First-principles data

DFT-HSE06 predicts that a (110) film of Ir2CoZn (about 8 Å thick, with Ni for the outermost Co) has a calculated Eg of 0.00 eV.
When bulk MgZn3Te4 (alloy, F-43m) is measured, the band gap is 2.4 eV (UV-vis-NIR transmittance). DFT-HSE06 gives the (11-20) surface of MgZn3Te4 [P3m1] (6.5 Å film) a calculated Eg of 2.98 eV.
DFT-HSE06 predicts that a thin film exposing the (10-10) face of copper diselenide (around 10 angstroms thick, outermost selenium swapped out for sulfur) has a calculated Eg of 0.00 eV.
DFT-HSE06 predicts that La4YGa5 [P4/mmm] has a calculated Eg of 0.00 eV.